| compound | space group | system | functional | remark | result | lab value |
|---|---|---|---|---|---|---|
| trigonal MoN2Sc3Sn2 | P3m1, no. 156 | - | BEEF-vdW | - | V/N 16.5 Å³ per atom | - |
| PtGe | P213 | - | MS-PBEl | - | V/N 16.1 Å³ per atom | PtGe (Pnma): volume 16.14 Å³/atom (diffraction) |
| monoclinic Al6NbTi4W | C2/m, no. 12 | - | HSE06 | without LO-TO splitting | top zone-centre optical mode 343 cm^-1 | - |
| tetragonal ClO3ScSr2 | P4/nmm, no. 129 | -1.5% uniaxial strain along [110] | r2SCAN | - | mean lateral strain ε_lat 0.383 % | - |